DFT results

Formula & Symmetry & System & Method & Remark & Result & experimental value \\
\hline
single gas-phase pair of neutral Fe atoms & - & lowest electronic state found, unrestricted calculation & scalar-relativistic PBE0 & unlike r2SCAN's & N↑ − N↓ at 0.35 Å separation 0.00; N↑ − N↓ at 1.3 Å separation 0.00; N↑ − N↓ at 1.8 Å separation 8 & - \\
bare Pt(111) surface & - & reaction MoO2Cl2 → MoO2Cl* + Cl* at a full inhibitor layer of acetylacetone (enol) (bound by Hacac → C5H7O2* + ½ H2; 2.4 per nm²), surface cell area 1.67 nm², p = 10 Pa & transition-state theory on rev-vdW-DF2//r2SCAN+rVV10 & not checked against measurements; a higher saddle may lie on the way; an unconfirmed saddle; the inhibitors move aside, over an unknown barrier; with estimated vibrations & activation energy for reaction out of the adsorbed state from the Arrhenius equation at 400 °C 0.53 eV; log10 of the rate constant from the adsorbed state in s⁻¹ at 400 °C 9.2; lg(k$_{rev}$/s⁻¹), T = 400 °C 9.2; log10 of the forward rate per site in s⁻¹ at 400 °C, ignoring the reverse reaction 0.0 & - \\
the reaction SiCl2CH2CHCH2* → SiClCH2CHCH2* + Cl* on Ni/Si-terminated NiSi(111) & - & - & harmonic transition-state theory on r2SCAN+rVV10//rev-vdW-DF2 & the same calculation in rev-vdW-DF2 missed its lab check on barriers & base-10 logarithm of the forward reaction rate constant in s⁻¹ at 200 °C 11.9; base-10 logarithm of the forward reaction rate constant in s⁻¹ at 300 °C 12.1; base-10 logarithm of the forward reaction rate constant in s⁻¹ at 400 °C 12.3 & - \\
initially bare Cu(110), after adsorbing 11.2 Br per nm² & - & removal of one surface atom as CuBr2(g), 0.72 nm² cell & r2SCAN+rVV10 & not checked against measurements; a rebuilt layer, which a real surface needn't reach; an upper bound & ΔE$_{removal}$ at the most favorable site found, with any ligands drawn from the surface 1.63 eV & - \\
methylated amorphous SiO2 (a model of SiOCH), with 2.8 Si-CH3 and 1.4 OH per nm² & - & reaction PhCOOH → C7H5O2* + H* (by O-H scission, opening one of the surface's Si-O bonds; PhCOOH = benzoic acid), 1.45 nm² cell, gas at 10 Pa & transition-state theory on rev-vdW-DF2//r2SCAN+rVV10 & this method missed its lab check on sticking probabilities; one patch of a glass that a learned potential made; the slab may have a lower form; with estimated vibrations & log10 of the rate constant from the adsorbed state in s⁻¹ at 250 °C -2.9 & - \\
the gas-phase dissociative electron attachment e⁻ + ZnCl2(C2H4) → ZnCl2⁻ + C2H4 & - & - & CCSD(T)//ωB97X-D3(BJ) & not checked against measurements & thermochemical onset at 0 K -0.67 eV & - \\
a-InGaZnO (In:Ga:Zn = 3:2:1) & - & 12 Zn atoms, non-defective cell, melt-quench realization 2 & r²SCAN & such values missed their lab check; a learned potential made the glass & site-averaged absolute value of C_Q for ⁶⁷Zn (all Zn sites) 21.7 MHz; average absolute nuclear quadrupole coupling constant (C_Q) of ⁶⁷Zn for the 8 sites with 4-fold oxygen coordination 22.3 MHz; average absolute nuclear quadrupole coupling constant (C_Q) of ⁶⁷Zn for the 4 sites with 5-fold oxygen coordination 20.4 MHz & - \\
interstitial H in a stack of amorphous HfO2 and amorphous SiO2 between TiN(001) electrodes with 1.7 more O per nm² & - & 2.3 Å from the electrode's outer plane at interface 2 (with the amorphous SiO2), 8.6×10¹³ per cm² & PBEsol & one site in one model & electrons donated by the defect to the electrode (Bader) 0.42; Bader effective charge of the H atom (negative = electrons gained) 0.64 e & - \\
the gas-phase ion-pair formation e⁻ + BOCl2 → BOCl⁺ + Cl⁻ + e⁻ & - & - & ωB97M-V//ωB97X-D3(BJ) & not checked against measurements & thermochemical onset at 0 K 9.84 eV & - \\
amorphous Si$_3$N$_4$ with 4.3 NH$_2$ and 4.3 NH per 100 Å² of surface & - & H2O adsorbed on a full inhibitor layer of HCOOH (bound by HCOOH + NH2* → CHO2* + NH3; 4.3 per nm²), surface cell area 1.16 nm², p = 10 Pa & transition-state theory on rev-vdW-DF2//r2SCAN+rVV10 & r2SCAN+rVV10 missed its lab check on layers' densities and losses; one patch of a glass that a learned potential made; the slab has a lower form & log₁₀ of the equilibrium fractional surface coverage of the undissociated molecule at 250 °C, reactions excluded -7.6 & - \\
electron-induced dipolar dissociation of gaseous WCl$_5$(NCO) into WCl$_5$⁺ and NCO⁻ & - & - & PBE0-D3(BJ)//ωB97X-D3(BJ) & not checked against measurements & thermochemical onset at 0 K 7.84 eV & - \\
gas-phase ion-pair dissociation e⁻ + CrOF → CrF⁺ + O⁻ + e⁻ & - & - & PBE0-D3(BJ)//ωB97X-D3(BJ) & not checked against measurements & thermochemical onset at 0 K 11.59 eV & - \\
ionization of C$_6$H$_8$NO$_6$⁻ to its conjugate base C$_6$H$_7$NO$_6$²⁻ and H⁺ in aqueous solution & - & ligand, in any protonation state: nitrilotriacetate & PBE0-D3(BJ)/SMD//B3LYP-D4 with 12 explicit outer waters & the method's mean absolute error on like measurements is 1.6 log units & pK_a at 25 °C 3.0 & - \\
the reaction NH2* → NH* + H* on Al/Ir-terminated IrAl(110) & - & - & optB88-vdW//rev-vdW-DF2 & the same calculation in rev-vdW-DF2 missed its lab check & barrier height from the adsorbed reactant to the transition state 1.05 eV & - \\
Cu$_2$O(100) with 5.6 bridging OH/nm² (model of native copper oxide) & - & reaction Ru(EtCp)(dmpd) → C14H19Ru* + H* (by C-H scission; Ru(EtCp)(dmpd) = (2,4-dimethylpentadienyl)(ethylcyclopentadienyl)ruthenium), surface cell area 1.43 nm² & r2SCAN+rVV10 & - & atoms-in-molecules (AIM) charge of the reacting Cu atom at the transition state 0.55 e; atoms-in-molecules (AIM) charge of the reacting O atom at the transition state -1.18 e; atoms-in-molecules (AIM) charge of the reacting C atom at the transition state -0.43 e; atoms-in-molecules (AIM) charge of the reacting H atom at the transition state 0.41 e & - \\
gaseous RhOF & - & name: fluorooxorhodium & ωB97M-V//ωB97X-D3(BJ) & not checked against measurements & vertical IE 10.68 eV; ionization energy (adiabatic) 10.32 eV; E(neutral) − E(anion) with both at the neutral equilibrium geometry 2.54 eV; adiabatic EA 2.69 eV; VDE of the anion 2.87 eV & - \\
amorphous InGaZnO4 & - & Ga atom (bonded to 4 O; 2.87 Å from the defect) at an O vacancy (charge +2; the missing O was bonded to 1 Ga and 2 Zn; nearest metals Zn at 2.0 Å, Zn at 2.0 Å, Ga at 2.6 Å, Ga at 2.9 Å and In at 3.7 Å) & LAK on r2SCAN geometries & such values missed their lab check; a learned potential made the glass; includes a lasting rearrangement of the glass & ⁷¹Ga quadrupolar coupling constant C_Q -25.6 MHz & - \\
reaction MoCp(CO)2(NO)* → MoCp(CO)(NO)* + CO* on Mo(110) precovered with 1.7 (Cp) per nm² & - & supercell area of 1.75 nm² & RPBE//rev-vdW-DF2 & the clean surface's value is doubtful & TS energy shift, covered minus clean surface, gas-referenced -0.02 eV & - \\
SrPdCd2 & Cmcm & axes a < c < b & r²SCAN & - & cell length a 4.442 Å; unit-cell parameter b 10.687 Å; c 8.117 Å & a = 4.435 Å (single crystal, single-crystal X-ray diffraction, on the paper's own axes) \\
Si(110) with a monolayer of H (one on each outermost Si atom) & - & etch step (*Si)(*SiH)2SiH + HF(g) → (*SiH)2SiHF + *SiH (HF breaking the Si-Si back bond), cell area 1.25 nm² & HSE06-D3(BJ)//r2SCAN+rVV10 with a ωB97M-V cluster correction & not checked against measurements & initial-state adsorption energy E$_{ad}$ (negative for binding) -0.10 eV; relative energy of the product (separated reactants = 0) -0.64 eV & - \\
zinc blende GaN with Lu on 50% of the cation sites & - & stress-free, one quasi-random Ga24Lu24N48 cell & r2SCAN+rVV10 & not checked against measurements & cell length a 4.790 Å & - \\
the aqueous equilibrium [Ga(H3SiO4)(H2O)5]²⁺ ⇌ [Ga(H3SiO4)(OH)(H2O)4]⁺ + H⁺ & - & ligand, in any protonation state: silicate & PBE0-D3(BJ)/SMD//B3LYP-D4 with 12 explicit outer waters & the same calculation in ωB97M-V/SMD missed its lab check; the method's mean absolute error on like measurements is 2.2 log units & pK_a at 25 °C 3.2 & - \\
Mg2Au & Pnma & r2SCAN structure, axes b < a < c & r²SCAN & - & product of bulk resistivity and electron mean free path for current along a, with constant mean free path 12.0 ×10⁻¹⁶ Ω m²; b-axis ρ₀λ figure of merit in the constant-mean-free-path approximation 10.1 ×10⁻¹⁶ Ω m²; (ρ₀λ)_c, constant mean free path 10.3 ×10⁻¹⁶ Ω m²; resistivity-mean free path product ρλ in the constant-λ approximation (from the orientationally averaged conductivity) 10.8 ×10⁻¹⁶ Ω m² & - \\
a-InGaZnO (In:Ga:Zn = 1:4:1) & - & O atom (bonded to 2 Ga and 1 Zn; 3.02 Å from the defect) at an O vacancy (charge 0; the missing O was bonded to 3 Ga; nearest metals Ga at 1.6 Å, Ga at 1.7 Å, Ga at 2.4 Å, Ga at 2.8 Å and Ga at 3.2 Å) & r²SCAN & such values missed their lab check; a learned potential made the glass & ¹⁷O quadrupolar coupling constant C_Q 5.32 MHz; electric field gradient asymmetry parameter 0.18 & - \\